crystal	space group	case	method	result	measured
LiAlW2Si3N8	#194	-	r²SCAN	net spin moment 0.0 μ_B/atom	-
Be3SiAs2Te2	#115	temperature: 300	r²SCAN	c-axis phonon thermal conductivity κph at T = 300 K (Boltzmann transport equation, r²SCAN meta-GGA) 25.95 W/(m K); κL(isotopically pure)/κL(natural) − 1 (r2SCAN, 300 K) 39.6 %	-
CaGaN	#129	-	r²SCAN	mean atomic volume 16 A^3/atom	volume = 16.05 Å³/atom (diffraction)
dehydroxylated pyrophyllite (Al2Si4O11)	-	-	Boltzmann equation in r2SCAN+D4	proportion of κL due to wave-like phonon tunnelling at 300 K (Boltzmann equation, r2SCAN) 7.11 %; directionally averaged lattice thermal conductivity κL at 300 K from the r2SCAN phonon BTE 8.02 W/(m K); mean relative phonon linewidth at 300 K (dispersion-corrected r2SCAN) 2.3 %; lattice thermal conductivity along the least conductive direction at 300 K (dispersion-corrected r2SCAN) 1.42 W/(m K); r2SCAN Boltzmann-transport lattice thermal conductivity anisotropy (highest/lowest direction) at 300 K 8.91	-